With r2SCAN+D3(BJ), we obtain for C7H6N4S (P-1) (under 1.5 GPa pressure) (remark: without LO-TO splitting) a highest Γ-point phonon frequency of 3156 1/cm.

With MACE-MPA-0 (machine-learned potential), we obtain for Rh8Li3ZnGe4 (I4/mmm) a G_Hill of 65.50 GPa, an isotropic Young's modulus in the Voigt–Reuss–Hill (VRH) scheme of 169.5 GPa, an elastic stiffness constant C11 of 226.7 GPa, an elastic stiffness constant C12 of 118.2 GPa, an elastic stiffness constant C13 of 85.14 GPa and an elastic stiffness constant C33 of 209.9 GPa.

With MS2, we obtain for Ca2HgO2Cl2 (C2/m) an electron effective mass of 0.66 mₑ.

Calculations on Nb2AlN (P63/mmc) with GGA-PBEsol yield a K0 of 207 GPa.

With HSE, we obtain for Ti3GeO (Pm-3m) (on the lattice of Ti3PbO) a magnetic moment per atom of 1.0 Bohr magnetons per atom.

Calculations on NbRh4Al5 (P4/mmm) with r²SCAN yield a N(E) within ~0.2 eV of EF of 0.296 states/eV per atom.

Calculations on ZrVS2 (Pmma) with SevenNet-l3i5 (machine-learned potential) yield a K0 of 151 GPa.

With optB88-vdW, we obtain for Y2SnC (P63/mmc) a N(E) within ~0.2 eV of EF of 0.377 states/eV per atom.

Calculations on Ga2F3 (C2/m) (under 8 GPa pressure) with GLLB-SC yield an electron effective mass of 0.59 mₑ.

Calculations on AsCl5 (C2/m) with PBEsol+D3(BJ)+SOC yield a computed VBM–CBM gap of 1.0 eV.

With GFN1-xTB (tight binding), we obtain for Pb5MgSeTe5 (P3m1) an elastic stiffness constant C44 of 46.83 GPa, a Poisson's ratio (Hill) of 0.346, an aggregate compressional wave velocity VP of 3.564 km/s, a transverse sound velocity vt of the polycrystalline aggregate of 1.727 km/s and a Debye temperature from elastic wave velocities of 189.6 K.

With GGA-PBEsol, we obtain for Cr7Ge (Pm-3) a N(E) within ~0.2 eV of EF of 0.906 states/eV per atom, a G_Hill of 117.3 GPa, an isotropic Young's modulus in the Voigt–Reuss–Hill (VRH) scheme of 306.0 GPa, an elastic stiffness constant C11 of 486.1 GPa, an elastic stiffness constant C12 of 148.4 GPa and an elastic stiffness constant C44 of 91.53 GPa.

Calculations on TaO2 (I41/a) with BLYP yield a computed VBM–CBM gap of 0.5 eV. Experimentally, TaO2 (P42/mnm) has a band gap of 0.3 eV (film, spectroscopic ellipsometry).

With PET-OMat-S (machine-learned potential), we obtain for Sc3As2Te (P63/mmc) a ΔHf of -1.4 eV atom⁻¹.

Calculations on RhCuPt3 (I4mm) with LAK (remark: doubtful: it includes the strain energy of another functional's geometry) yield a ΔHf of 0.0 eV atom⁻¹.

With PET-OMat-S (machine-learned potential), we obtain for NpCo2 (R-3m) (remark: doubtful) a G_Hill of 40.67 GPa, an isotropic Young's modulus in the Voigt–Reuss–Hill (VRH) scheme of 110.5 GPa, an elastic stiffness constant C11 of 188.2 GPa, an elastic stiffness constant C12 of 104.5 GPa, an elastic stiffness constant C13 of 99.47 GPa and an elastic stiffness constant C33 of 191.8 GPa.

Calculations on InAlPSb (P21/m) (+1% (001) biaxial strain) with HSE12s yield a volume per atom of 23 Å^3/atom.

Calculations on TaAl (P4/mmm) with GGA-PBEsol yield a volume per atom of 16 Å^3/atom.

Calculations on Cs2CuH4 (I4/mmm) with HSE yield a maximum local spin moment of 0.315 Bohr magnetons.

With GGA-PBEsol, we obtain for FeCoNi6 (P4/mmm) a ρ of 9.231 g/cc, a mean nearest-neighbour distance of 2.452 Å, a lattice constant a of 4.921 Å, a length of lattice vector c of 3.468 Å and a mean bond length between the Co site and its 12 nearest neighbours of 2.453 Å.

With v2-sregTM, we obtain for CdI2-type ZrTe2 (ε_[11-20] = +1%, uniaxial) a N(E) within ~0.2 eV of EF of 0.264 states/eV per atom and a mean magnitude of the group velocity on the Fermi surface of 3.914 10⁵ m/s.

Calculations on Y2Cu4As5 (I4/mmm) (under uniaxial strain of +1.6% in the [110] direction, other dimensions fixed) with r²SCAN yield a N(E) within ~0.4 eV of EF of 0.302 states/eV per atom, an E_strained − E_unstrained of 2.281 meV atom⁻¹ and a uniaxial stress (+ tensile, − compressive) of 2.348 GPa.

Calculations on HgN2 (C2/m) (at 1 GPa) with DFT-LDA (remark: doubtful: this method may have relaxed the cell to another structure than the given one) yield a volume per atom of 17 Å^3/atom.

With SCAN, we obtain for MgHf5 (P-62m) a N(E) within ~0.2 eV of EF of 0.834 states/eV per atom.